## orthorhombic zirconium disilicide in Cmcm, orthorhombic, at 12 GPa
HSE06 results
V/N: 15.3 Å³ per atom
experimental value: ZrSi2 (Cmcm) at ambient pressure: volume = 16.71 Å³/atom (diffraction)